Calculated properties

| compound | symmetry | case | method | remark | result | measured |
|---|---|---|---|---|---|---|
| In2Al2N3P | P3m1 | neutral Al vacancy (site 1 of 2), 32-atom cell, from the pure elements | PET-OMat-S (machine-learned potential) | - | ΔEf 5.11 eV | - |
| CaLaY2Ru | P4/mmm | neutral La vacancy, 30-atom cell | r²SCAN+SOC | - | electronic DOS in a window of about ±0.4 eV centered on the Fermi energy 0.901 states/eV per atom | - |
| Cd3Sn2PbAs3Sb3 | Cm | - | sX-LDA | - | calculated Eg 0.00 eV | - |
| platinum nickel oxide (PtNiO2) | - | thin (11-20)-oriented layer, about 7 Å thick (on the ordered crystal's own axes), with Hg for the outermost Ni | DFT (PBEsol) | - | average nearest-neighbor distance 1.941 Å; z_max − z_min of the atomic positions 6.760 Å; dNN between a substituted site and the rest of the film 2.143 Å | - |
| AgBiOS | P4/nmm | - | DD-r²SCANH | - | calculated Eg 1.35 eV | band gap 1.5 eV (tetragonal ZrSiCuAs type, powder, diffuse reflectance UV-Vis) |
| La2Cu2Al5Ga intermetallic | Amm2 | - | r²SCAN+D3(BJ)-ATM+SOC | - | volume per atom 19.2 A^3/atom | - |
| Zr2IrZn intermetallic | P21/m | (100)-oriented surface, 10.1 Å film | SG4 | - | vacuum work function 4.12 eV | - |
| Ba2SrNBi | P4/mmm | neutral Li interstitial, 30-atom cell, from the pure elements | PBEsol+D3(BJ) | doubtful: it includes the strain energy of another functional's geometry | ΔEf 0.54 eV | - |
| Y3IrNi2Al3 intermetallic | P-62m | (10-10)-oriented surface, 12.1 Å film | DFT (PBEsol) | - | vacuum work function 3.18 eV | - |
| Fe5Co3PdNi intermetallic | P4mm | (110)-oriented surface, 3.8 Å film | HISS | - | calculated Eg 0.00 eV | - |
| chalcopyrite-ordered InGaAs2 | - | (110)-oriented surface, 10.4 Å film | r²SCAN+SOC | doubtful: it includes the strain energy of another functional's geometry | surface energy 0.64 J m-2 | - |
| In3Al3N2As4 | P3m1 | Ge at the As position (site 3 of 4), 1 in 12 | r2SCAN meta-GGA | - | lattice parameter a 3.887 Å; lattice parameter c 19.27 Å; mean distance between the dopant and its 4 nearest neighbours 2.430 Å; atomic volume change ΔΩ/Ω0 0.029 % | - |